LaYSc₂O₆ (Pm, no. 6)
functional: WC
calculated lowest direct band-gap energy E_dir: 3.384 eV

LaNi4Zn (P-6m2)
functional: MACE-MPA-0 (machine-learned potential)
formation energy per atom: -0.34 eV/atom

Er₂CH₂ (I4̄m2, no. 119)
functional: GGA-PBEsol
DOS near EF (about ±0.2 eV): 1.998 states/eV per atom
spin polarization around the Fermi energy: -95.93 %
largest atomic spin magnetic moment: 2.724 μB

Mn₆In₂CN (P4/mmm, no. 123), -1.5% (001) biaxial strain
functional: LDA
magnetization M: 0.68 μB per atom

TiAlO₃ (R3c, no. 161)
functional: r²SCAN
density: 4.293 g/cm3
nearest-neighbor distance averaged over all atoms: 1.897 Å
a: 4.972 Å
average distance from the Ti site to its 6 nearest neighbors: 2.054 Å

Li₂H₆SeSO₁₀ (P1, no. 1)
functional: MACE-MPA-0 (machine-learned potential)
lowest optical-branch frequency at the BZ center (negative for an imaginary mode): 61.58 cm-1

FePtPdNi (R3m, no. 160)
functional: EAM (force field)
remark: without LO-TO splitting
highest optical phonon frequency at Γ: 270 cm-1

MoNi₂Al (Fm3̄m, no. 225)
functional: MACE-MPA-0 (machine-learned potential)
lowest optical-branch frequency at the BZ center (negative for an imaginary mode): 116.5 cm-1

BaSrHfTiO6 (Pmmm), +0.75% uniaxial strain along [001]
functional: GGA-PBE
me*: 0.68 m_e

Ba₂ZrNbO₆ (P4/mmm, no. 123)
functional: GGA-PBEsol
formation energy per atom: -3.17 eV/atom

WMoO₆ (Pm, no. 6), -1.5% (001) biaxial strain
functional: rVV10
maximum first-shell bond length around oxygen: 1.950 Å
lattice strain perpendicular to the (001) planes: 2.458 %

Sb₂Se₂Te (R3̄m, no. 166), +2% biaxial strain in (0001), no Poisson relaxation
functional: HSE
calculated lowest direct band-gap energy E_dir: 0.480 eV

Sr₂TiNbO₆ (P4/mmm, no. 123)
functional: LDA
remark: doubtful: it includes the strain energy of another functional's geometry
formation energy per atom: -3.41 eV/atom

Ni₂AuIn₃ (Cmmm, no. 65)
functional: PET-OMat-S (machine-learned potential)
lowest optical-branch frequency at the BZ center (negative for an imaginary mode): 56.27 cm-1

GeSi₃ (P3, no. 143)
functional: GGA-PBE
a: 6.760 Å
c-axis length: 6.444 Å
density: 3.065 g/cm3
nearest-neighbor distance averaged over all atoms: 2.380 Å

GeZr₂O₆ (C222, no. 21), fixed GeTi₂O₆ cell
functional: HSE
calculated lowest direct band-gap energy E_dir: 6.081 eV

Er2CrZn8 (P4/mmm)
functional: GGA-PBE
a: 4.332 Å
c-axis length: 11.01 Å

HfZrN₂ (P4/mmm, no. 123), [100] axis strained by +2%, remaining dimensions unchanged
functional: r²SCAN
lowest optical-branch frequency at the BZ center (negative for an imaginary mode): 171.1 cm-1

LiFe₆Ga₄ (R3̄m, no. 166)
functional: MACE-MPA-0 (machine-learned potential)
G_VRH: 49.88 GPa
Young's modulus E in the Hill approximation: 130.3 GPa
C11: 191.9 GPa
C12: 92.39 GPa
C13: 49.65 GPa
C33: 243.4 GPa

Hf3SnO8 (P-4m2)
functional: GGA-PBE
calculated bandgap energy: 2.71 eV

NiAs-type MoN, +2.25% (101̄0) biaxial strain
functional: GGA-PBEsol
calculated bandgap energy: 0.00 eV
measured: unstrained MoN (P63mc): band gap = 0 eV (a metal, no gap)

stannite-type Cu₂ZnSnSe₄, +1.6% (001) biaxial strain
functional: GGA-PBEsol
cell volume per atom: 23.0 A^3/atom
measured: unstrained Cu2ZnSnSe4 (I-42m): volume = 22.93 Å³/atom (diffraction)

Ga₂SeS, 2D slab, under an in-plane biaxial strain of -0.5%
functional: LDA
nearest-neighbor distance averaged over all atoms: 2.365 Å
thickness d from the bottommost to the topmost atom: 4.661 Å
minimum first-shell distance around Ga: 2.326 Å
maximum first-shell bond length around gallium: 2.405 Å

HfZrO₄ (Cmmm, no. 65)
functional: SevenNet-l3i5 (machine-learned potential)
energy per atom referenced to the P21/c structure: 0.20 meV per atom